First-principles data

Compound & Symmetry & Case & experiment & Functional & Remark & Calculated band gap [eV] \\
\hline
CoPt2Pd & P4/mmm & (110) surface, 5.7 Å film & - & HSE06 & - & 0.0 \\
rhombohedral In$_2$S$_2$Se & #166 & - & - & rMGGAC & doubtful: the run may have ended in a false, metastable or unconverged electronic or spin state & 1.3 \\
tetragonal AgPdSc$_2$ & #123 & - & - & r2SCAN+D3(BJ)-ATM & - & 0.0 \\
Mg3Pd2In & P4/mmm & (110) surface, 8.7 Å film & - & rev-vdW-DF2 & - & 0.0 \\
hexagonal PbTe & #194 & - & PbTe (rock salt, Fm-3m): band gap 0.32 eV (300 K, earlier experiment) & HISS & - & 0.5 \\
W$_6$V$_5$Ta & - & slab model of the (001) surface, t$_{film}$ ≈ 13 Å, surface ∥ parent {110}_cubic, outermost V → Ti & - & HISS & - & 0.0 \\
trigonal Cu$_7$Pd$_2$(11-20) surface & #162 & 6.8 Å slab & - & HSE06 & - & 0.0 \\
orthorhombic Zn$_3$Sc$_2$Ge & #69 & - & - & r2SCAN & - & 0.0 \\